Simulation summary

Formula	Symmetry	Method	Remark	Energy of formation [eV/atom]	experimental value
Hf2NbCN2	P3m1	vdW-DF-cx	doubtful: it includes the strain energy of another functional's geometry	-1.65	-
RbAg3Br4	Pm-3m	PET-OMAD-S (machine-learned potential)	-	-0.59	-
Hf4CN2	I4/mmm	DFT (r2SCAN)	-	-1.42	-
Ru3Ir	P-6m2	DFT (PBE)	doubtful: it includes the strain energy of another functional's geometry	-0.02	-
ScAl2N3	I-4m2	PET-OMat-S (machine-learned potential)	-	-1.44	-
Ca3GeP	Pm-3m	DFT (r2SCAN)	-	-0.69	-
EuGe2-type calcium disilicide	-	MACE-MPA-0 (machine-learned potential)	-	-0.38	CaSi2 (6-layer polytype, R-3m): formation enthalpy -0.3918 eV/atom (powder, 298 K, Knudsen effusion mass spectrometry and microbalance)
Al3InP4	P-43m	PET-OMAD-S (machine-learned potential)	-	-0.47	-
TiRuCN	P3m1	PET-OMat-S (machine-learned potential)	-	-0.20	-
KBa3	Fm-3m	DFT (LDA)	-	0.13	-
HfNi2Si2	I4/mmm	rSCAN	-	-0.78	-
Hf2VTiN4	I4/mmm	PET-OMat-S (machine-learned potential)	not the ground state	-1.58	-
TiAgAl2	P-6m2	PET-OMat-S (machine-learned potential)	-	-0.21	-
NbSiC2	P-4m2	DFT (PBE)	-	0.21	-
Al3PSb2	I-4m2	DFT (PBE)	-	-0.27	-
GaB2As2Sb	I-4m2	DFT (PBEsol)	-	0.15	-
TaSiB2	R-3m	PET-MAD-S 1.6 (machine-learned potential)	-	0.25	-
HfPdSi	F-43m	DFT (PBEsol)	-	-0.79	-
Na2LiRh3O6	C2/m	DFT (PBEsol)	-	-1.23	-
Y4Bi3As	Pm-3m	DFT (PBEsol)	-	-1.06	-
TaHfC2	P4/mmm	DFT (r2SCAN)	-	-0.96	-
TiMoCu2	Pmmm	PET-OMat-S (machine-learned potential)	-	0.07	-
PbTiS3	P4mm	DFT (LDA)	doubtful: it relaxed to a cell whose proportions differ from the given one's by over 8%	-1.14	-
TaNbC2	P4/mmm	PET-MAD-S 1.6 (machine-learned potential)	-	-0.72	-